When portlandite (calcium dihydroxide) is calculated with r2SCAN+rVV10, the shear modulus is 25 GPa and the Young's modulus is 63 GPa. In the lab, it shows a shear modulus of 21.2 GPa (single crystal, Brillouin scattering) and a Young's modulus of 52.2 GPa (single crystal, Brillouin scattering).

We ran r2SCAN on Fe$_{2}$Pd$_{7}$ (C2/m) and found that its energy of formation is -0.15 eV per atom.

We ran r2SCAN on LiSr$_{2}$ReO$_{6}$ (I4/m) and found that its volume is 12.2 Å³ per atom.

When holmium tritelluride (HoTe$_{3}$) (P2$_{1}$) is calculated with r2SCAN+D4, the density is 6.61 g/cm³, the energy above competing phases is 122 meV/atom and the states at Fermi level is 0.41 per eV per atom.

When Sc$_{3}$SiB$_{6}$ (Pmma) (element: Si) is calculated with r2SCAN, the surface energy of the lowest termination of the easiest face is 0.76 J/m², the work function of the lowest termination of the easiest face is 5.06 eV and the share of Si in the easiest face as seen from above is 94 %.

We ran r2SCAN on a (112)-oriented surface of TiCuSi (Pnma) and found that its work function is 4.52 eV.

When HfSn$_{3}$O$_{8}$ (P2/m) is calculated with r2SCAN, the net moment is 0.00 μB per atom.

When Heusler Co$_{2}$HfSn (Fm-3m) is calculated with r2SCAN, the volume is 15.1 Å³ per atom. In the lab, it shows a volume of 15.03 Å³/atom (diffraction).